DFT results

Measurements on bulk SnS (orthorhombic alpha, Pnma) find a smallest direct gap of 1.5 eV. According to DFT-HSE06, a sheet of SnS [Cmc21] (1 layer) has a calculated minimum direct band gap of 2.340 eV. According to DFT-PBEsol, rhombohedral AsHgSb(11-20) surface [R3m, no. 160] (3.9 Å thin film) has a N(E) within ~0.2 eV of EF of 0.353 states/eV per atom.